First-principles data

Crystal & Space group & Case & Theory & Remark & Result & experimental value \\
\hline
AgSi4 & Fmmm & (100) surface, 7.4 Å film & DFT-PBEsol & - & electron work function 4.41 eV & - \\
SnGe2 & P3m1 & point defect V_Sn[0] (site 2 of 2), 24-atom cell, Ge-rich & SCAN & doubtful: it includes the strain energy of another functional's geometry & formation energy E_f 3.16 eV & - \\
TiPdSi2 & Pmn2_1 & (100)-oriented surface, 5.9 Å film & DFT-PBEsol & - & average distance from each atom to its closest neighbor 2.487 Å; height difference between the highest and lowest nuclei in the film 4.143 Å; shortest interatomic distance d_min 2.434 Å & - \\
KO3Br & R3m & (11-20)-oriented surface, 8.9 Å film & DFT (r2SCAN) & - & conduction band minimum below the vacuum level 2.10 eV & - \\
Sb4S3Te3 & Cm & free-standing 2D crystal, 2 layers & vdW-DF-C09 & doubtful & conduction band minimum below the vacuum level 4.32 eV & - \\
LiMgN & Pnma & (001) surface, 10.0 Å film & DFT-PBEsol & - & computed energy gap 0.44 eV & bulk LiMgN (alloy, Fm-3m): band gap = 3.3 eV \\
BN & Fmm2 & free-standing 2D crystal, 3 layers & rev-vdW-DF2 & - & VBM depth below vacuum 5.88 eV & - \\
fcc Cu & - & point defect Au_Cu, 1 in 27 & DFT-PBE & - & substitution energy -0.05 eV & - \\
ZrTiSi2 & Pmn2_1 & (100)-oriented surface, 5.6 Å film & rev-vdW-DF2 & - & electron work function 4.12 eV & - \\
B2 MgY & - & (110)-oriented surface, 16.1 Å film & DFT-PBEsol & - & N(E) within ~0.2 eV of EF 1.292 states/eV per atom & - \\
B20 CoGe & P213 & (001) surface, 9.3 Å film & DFT (r2SCAN) & - & average distance from each atom to its closest neighbor 2.339 Å; height difference between the highest and lowest nuclei in the film 7.742 Å; shortest interatomic distance d_min 2.299 Å & - \\
Li2CoCl4 & Cmmm & Sb substituting for Co, 1 in 4 & DFT-PBEsol & doubtful: the cells may be in different spin or electronic states, so their differences needn't come from the stated change & substitution energy -0.45 eV & - \\
InGa3Se4 & P2_1/m & point defect V_Ga[0] (site 2 of 3), 32-atom cell & DFT-PBE & doubtful & computed largest energy gap near the Fermi level 0.470 eV & - \\
Te & P3_121 & (0001)-oriented surface, 10.0 Å film & SCAN & - & electron work function 4.53 eV & Te (P3121): work function = 4.95 eV \\
Ta & Im-3m & (111) surface, 4.7 Å film & DFT-PBEsol & - & N(E) within ~0.2 eV of EF 0.977 states/eV per atom & - \\
TiMoSi2 & Pmm2 & point defect In_Si (next to 2 Mo, 6 Si and 4 Ti), 1 in 16 & DFT (LDA) & - & lattice parameter a 3.130 Å; lattice constant b 3.958 Å; c-axis lattice parameter 4.611 Å; ⟨dNN⟩ (dopant site, 12-fold coordination) 2.826 Å; volumetric strain based on volume per atom 1.608 % & - \\
Y2ScGaAl2N6 & C2 & - & DFT-PBEsol & - & V/N 11.2 A^3/atom & - \\
Ge3Si13 & Cm & - & DFT-PBEsol & - & computed largest energy gap near the Fermi level 0.392 eV; computed gap between the highest occupied and lowest unoccupied levels 0.392 eV & - \\
CuNiZn2 & P4/mmm & - & DFT (LDA) & - & V/N 11.3 A^3/atom & - \\
AlInO3 & R3c & point defect V_Al[0], 40-atom cell & hybrid DFT (HSE06) & - & computed largest energy gap near the Fermi level 3.141 eV; computed gap between the highest occupied and lowest unoccupied levels 0.336 eV; total spin magnetic moment of the cell 3 μ_B; largest on-site spin moment 0.510 μ_B & - \\
Ti4CN3 & Pmmm & point defect C_N[0] (site 1 of 2), 32-atom cell, from the pure elements & DFT (LDA) & - & formation energy E_f 2.42 eV & - \\
β-SrSi2 & I41/amd & K substituting for Sr, 1 in 10 & DFT (r2SCAN) & - & lattice parameter a 4.452 Å; c-axis lattice parameter 13.84 Å; ⟨dNN⟩ (dopant site, 12-fold coordination) 3.323 Å; volumetric strain based on volume per atom 0.289 % & - \\
Y3ScIn4Al4N12 & P3m1 & - & SevenNet-0+D3(BJ) (machine-learned potential) & - & compression modulus 178 GPa & - \\
L10 PtMn & - & point defect Co_Mn, 1 in 16 & PET-OMat-S (machine-learned potential) & - & substitution energy 0.56 eV & - \\